DFT results

| formula | symmetry | system | functional | calculated band-gap energy [eV] | experiment |
|---|---|---|---|---|---|
| beta-cristobalite silica | I-42d, No. 122 | (110) plane strained biaxially by +4.5%, remaining dimensions unchanged | GW (G0W0@PBE) | 8.48 | unstrained SiO2 (phase not stated): band gap = 9.0 eV (300 K) |
| TiWC | P31m, No. 157 | - | PBEsol+DMFT | 0.00 | - |
| ScRhZnAu | Pmmm, No. 47 | - | r²SCAN+SOC | 0.00 | - |
| GeTiO4 | Cc, No. 9 | ε_biax = -2% in the (100) plane | DFT (r2SCAN) | 4.72 | - |
| Pb2TiS3Se3 | P3m1 | on the lattice of Sn2TiS3Se3 | HSE06+D3(BJ) | 0.00 | - |
| Sr3MgO | Pm-3m, No. 221 | - | HISS | 0.00 | - |
| TiSiC2 | P63mc, No. 186 | - | DFT-LDA | 0.97 | - |
| Pb2Nb2O7 | C2/m, No. 12 | constrained to the Sn2Nb2O7 lattice | hybrid DFT (HSE06) | 3.67 | - |
| platinum ditelluride | I4/mmm, No. 139 | - | r²SCAN+SOC | 0.00 | PtTe2 (1T monolayer, P-3m1): band gap = 0.51 eV (monolayer, film, scanning tunneling spectroscopy) |
| V2Ni | Fmmm, No. 69 | (010) plane strained biaxially by +2%, remaining dimensions unchanged | hybrid DFT (HSE06) | 0.00 | - |
| MgAs2P2 | P21/c, No. 14 | - | DFT (PBEsol) | 0.00 | - |
| ScY2P | R-3m | - | N12 | 0.00 | - |
| Zr3S4Te2 | P-3m1 | -0.5% biaxial strain in the (0001) plane | r²SCAN+rVV10 | 0.00 | - |
| Al2Si | P-3m1, No. 164 | - | HSE06+D3(BJ) | 0.00 | - |
| Fr2CsCuF6 | Fm-3m, No. 225 | constrained to the Fr2CsAgF6 lattice | hybrid DFT (HSE06) | 4.07 | - |
| ZnWO4 | P2/c | +2% uniaxial strain along [010] | DFT (r2SCAN) | 3.24 | - |
| K2PbSe2O8 | R-3m, No. 166 | - | hybrid DFT (HSE06) | 5.30 | - |
| ordered GeS0.8Se0.2 | R-3m, No. 166 | - | DFT-LDA | 0.00 | - |
| Sc2CoIn | P4/mmm, No. 123 | ε_biax = -1.5% in the (100) plane | DFT (PBEsol) | 0.00 | - |
| TiNbGe4 | F222, No. 22 | - | HISS | 0.00 | - |
| LuCuGe | P63/mmc, No. 194 | - | hybrid DFT (HSE06) | 0.00 | - |
| SrGeNb2O8 | C2/m, No. 12 | ε_biax = -2% in the (001) plane | SOGGA11-X | 7.80 | - |
| Ca2ThTe2S2 | Cmmm, No. 65 | - | hybrid DFT (HSE06) | 1.36 | - |
| MgCdZn4Se2Te4 | C222, No. 21 | +1.2% [100]/[010] shear strain | DD-RSH-CAM | 2.40 | - |